| Compound | Space group | Case | Theory | Remark | Result | experiment |
|---|---|---|---|---|---|---|
| tetragonal Ga3Al2As5 | I-4m2 | - | HSE06 | - | theoretical least direct gap 1.83 eV | Al0.40Ga0.60As (alloy, F-43m): band gap = 1.92 eV (film, 296 K, band-edge photoluminescence peak energy, composition by AES) |
| trigonal CaTa2O6 (calcium metatantalate) | P-31m | - | r²SCAN | - | volume 13.3 Å³/atom | CaTa2O6 (Pnma): volume = 12.41 Å³/atom (diffraction) |
| UZrO5 | C2/c | - | r2SCAN+rVV10 | - | density 6.76 g/cm³; energy above competing phases 30 meV/atom; cohesive energy 7.20 eV/atom | - |
| orthorhombic LiLaSiO4 (lithium lanthanum orthosilicate) | Pna21 | - | the RPA on formation and cohesion (on PBEsol's orbitals) | - | formation energy by the RPA -3.17 eV per atom | - |
| cubic Zr3MnN | Pm-3m | - | r²SCAN | - | theoretical band gap 0.00 eV | - |
| LiSrAs | P63/mmc | start: HSE06 | derived from G0W0@HSE06 | - | widening of HSE06's gap by G0W0 0.57 eV | - |
| monoclinic MgH2F4 | P21/c | orbitals: F H Mg | r2SCAN+rVV10 | - | theoretical excess of a free layer's least direct gap over its band gap 0.00 eV; depth of a free layer's highest filled level below the vacuum's 10.45 eV; step in the vacuum level across a free layer 0.00 eV; theoretical excess of a free layer's band gap over the crystal's 0.45 eV; net moment of a free layer 0 μB per nm² | - |
| Rb2CuAuCl6 | I4/mmm | - | HSE06 | - | theoretical least direct gap 0.69 eV | - |
| 3R-silver chromite | - | - | r2SCAN+U | - | bulk modulus 162 GPa | - |
| monoclinic RbSCN (rubidium thiocyanate) | Cm | - | r²SCAN | - | theoretical least direct gap 4.23 eV | - |
| hexagonal NaBeSb | P63/mmc | - | HSE06 | - | magnetic moment 0.00 μB/atom | - |
| MnCoZn2 | I4/mmm | - | r²SCAN | - | density 7.97 g/cm³; cohesive energy 2.86 eV/atom; states at Fermi level 0.283 per eV per atom | - |
| hexagonal YCuP | P63/mmc | - | r²SCAN | - | density 5.81 g/cm³; cohesive energy 4.93 eV/atom; states at Fermi level 0.45 per eV per atom | - |
| GdNi3 | R-3m | - | PBE | - | magnetic moment 1.70 μB/atom | saturation moment per atom = 1.64 μB (probably not fully saturated) |
| orthorhombic Mo3B | Cmcm | - | r²SCAN | - | magnetic moment 0.00 μB/atom | - |
| AlHfTaO6 | P42nm | - | PBE | - | theoretical least direct gap 2.87 eV | - |
| Hf7O11N2 | C2/m | - | PBE | - | theoretical least direct gap 3.64 eV | - |
| LaMg3As3 | R3m | - | r2SCAN+rVV10 | - | volume 25.2 Å³/atom | - |
| Ba3UN4 | Fmm2 | - | HSE06 | - | theoretical least direct gap 1.82 eV | - |
| alpha-thallium | - | no spin | r²SCAN | - | volume 30.1 Å³/atom | Tl (P63/mmc): volume = 28.57 Å³/atom (297 K, diffraction) |
| LuAlCl6 | Pnn2 | - | HSE06 | - | theoretical least direct gap 5.65 eV | - |
| KBiF6 | P42/mcm | - | PBE | - | formation energy -2.21 eV/atom | - |
| tetragonal Bi2O2IBr | P4/nmm | - | HSE06+D3 | - | formation energy -1.08 eV/atom | - |
| 4H-PbI2 | P63mc | - | r2SCAN+rVV10 | - | volume 42.4 Å³/atom | volume = 41.84 Å³/atom (diffraction) |
| Cs2AgRhCl6 | Fm-3m | - | r2SCAN+rVV10 | - | electron mass in the lightest direction 0.47 mₑ; electron mass in the heaviest direction 0.47 mₑ; density-of-states mass of the electrons 0.98 mₑ; electrons' distance to the next band at their edge 1.87 eV; electrons' least distance to the next band, among the states near their edge 1.66 eV; distance from the electrons' edge to the other spin's 0.00 eV | - |
| orthorhombic CoFe3Al2O8 | P2221 | - | r2SCAN+U | - | bipolar splitting 0.62 eV | - |
| NdMgAg2 | R-3m | - | PBEsol | - | volume 21.8 Å³/atom | - |
| rhombohedral Na3Cr3TiO8 | R-3m | - | r2SCAN+U | - | density 4.06 g/cm³; energy above competing phases 11 meV/atom | - |
| Ti7O9 | C2/m | - | r2SCAN+U | - | density 4.56 g/cm³; energy above competing phases 45 meV/atom; states at Fermi level 0.20 per eV per atom | - |
| orthorhombic TlHgSbTe3 | Cmc21 | - | r2SCAN+rVV10 | - | volume 32.1 Å³/atom | - |
| GaVMoO7 | Pm | - | PBE | - | density 1.65 g/cm³; energy above competing phases 69 meV/atom; cohesive energy 5.62 eV/atom | - |
| orthorhombic Eu2YAgSe4 | Cmmm | - | r²SCAN | the magnetic order is undecided | magnetic moment 1.75 μB/atom | - |